Simulation summary

We ran MACE-MPA-0 (machine-learned potential) on ordered Ta₀.₅Nb₀.₅N (space group P-6m2, hexagonal) (-3.6% biaxial (0001) strain at constant perpendicular cell length) and found that its energy relative to the unstrained cell is 90.33 meV/atom and its mean in-plane stress, positive in tension is -39.96 GPa. When IrRu (space group P-6m2, hexagonal) (biaxially strained by -1% in the (10-10) plane) is calculated with DFT-PBE, the volume is 13.9 Å³ per atom. We ran revTPSS on a sheet of AuBr₄Ga and found that its computed smallest direct gap is 0.844 eV. We ran rev-vdW-DF2 on tetradymite-type Sb2SeTe2 (space group R-3m) (+0.75% uniaxial strain along [11-20]) and found that its energy relative to the unstrained cell is 0.302 meV/atom and its uniaxial stress, positive in tension is 0.420 GPa. When CoO₄V (space group Cmmm, orthorhombic) (biaxially strained by +1% in the (100) plane) is calculated with DFT-PBE, the longest distance from O to its first shell of neighbours is 1.930 Å and the strain normal to the (100) plane is -0.371 %. When columbium carbide (space group P6₃/mmc, hexagonal) (lattice fixed to that of NbN) is calculated with MS2, the density of states within about 0.2 eV of the Fermi level is 0.552 states/eV per atom. In the lab, LiNbO3 (R-3c) at ambient pressure shows a volume of 10.29 Å³/atom (diffraction). We ran DFT-PBEsol on paraelectric lithium metaniobate (at a pressure of 12 GPa) and found that its volume is 9.9 Å³ per atom. We ran optB88-vdW on Nb₃W₄ (space group Cm, monoclinic) and found that its volume is 16.8 Å³ per atom.